DFT-r2SCAN run on Ag6Au2Fe [P-1, No. 2] finished: net magnetic moment μ = 0.36 μB/atom
r2SCAN+rVV10 run on HfS6SnV [Cm, No. 8], 2D sheet, 2 layers thick finished: net magnetic moment μ = 0.11 μB/atom
HSEsol run on CuMnNi2 [I4/mmm, No. 139] finished: net magnetic moment μ = 1.22 μB/atom
HISS run on CuGd3O6 [P-1, No. 2], (110) facet, 5.9 Å thick film finished: net magnetic moment μ = 2.10 μB/atom
DFT-PBEsol run on Fe7W6 [R-3m, No. 166], (10-11) facet, 12.0 Å thick film finished: net magnetic moment μ = 0.46 μB/atom
BEEF-vdW run on CeHRuSi [P4/nmm, No. 129], (100) facet, 8.3 Å thick film finished: net magnetic moment μ = 0.16 μB/atom
DFT-PBEsol run on BaO3Ru [Imma, No. 74] (remark: doubtful) finished: net magnetic moment μ = 0.32 μB/atom; vs observed: BaO3Ru (3C cubic perovskite, Pm-3m): saturation moment per atom = 0.16 μB
DFT-HSE06 run on BrCrSe [P3m1, No. 156] finished: net magnetic moment μ = 1.00 μB/atom
DFT-PBEsol run on Fe4NiPt3 [P4/mmm, No. 123], (110) facet, 7.5 Å thick film finished: net magnetic moment μ = 1.68 μB/atom
DFT-PBEsol run on CrInO2 [R-3m, No. 166], (11-20) facet, 4.5 Å thick film finished: net magnetic moment μ = 0.70 μB/atom
HSE12s run on CuMnPt3 [Cmcm, No. 63], (001) facet, 5.8 Å thick film (remark: not the ground state) finished: net magnetic moment μ = 1.12 μB/atom
SOGGA run on Cl3CoK, (10-10) surface slab, film thickness ~12 Å, plane indexed on the ordered lattice, Rb replacing the outermost K atoms finished: net magnetic moment μ = 0.60 μB/atom
r2SCAN+D3(BJ) run on MnS6Ta2 [C2/m, No. 12], 2D sheet, 2 layers thick finished: net magnetic moment μ = 0.14 μB/atom
DFT-PBEsol run on Ni3Rh [Pmmn, No. 59], (100) facet, 8.2 Å thick film finished: net magnetic moment μ = 0.77 μB/atom
GAM run on Ti3Au5 [P4/mmm], (110) surface, 12.0 Å film finished: net magnetic moment μ = 0.34 μB/atom
DFT-PBEsol run on WCo4Rh4 [Cm] finished: net magnetic moment μ = 0.61 μB/atom
DFT-PBEsol run on CrMoO8Sr4 [Cmmm, No. 65] finished: net magnetic moment μ = 0.14 μB/atom
DFT-PBEsol run on In2MnZr2Se6 [C2/m] finished: net magnetic moment μ = 0.44 μB/atom
r2SCAN+rVV10 run on CuFePd3 [Cmcm, No. 63], (100) facet, 5.8 Å thick film finished: net magnetic moment μ = 0.88 μB/atom
mBEEF run on Co2Mo2W [I4mm, No. 107], (110) facet, 4.4 Å thick film finished: net magnetic moment μ = 0.32 μB/atom
DFT-PBEsol run on CoNa3O2 [P42/mnm, No. 136], (100) facet, 9.3 Å thick film finished: net magnetic moment μ = 0.33 μB/atom
DFT-HSE06 run on Ge2HoNi2 [I4/mmm, No. 139] (remark: not the ground state) finished: net magnetic moment μ = 0.98 μB/atom
HISS run on D019 Co3Mo [P63/mmc, No. 194] finished: net magnetic moment μ = 1.46 μB/atom
DFT-PBEsol run on CoGaNiTi [F-43m, No. 216] finished: net magnetic moment μ = 0.05 μB/atom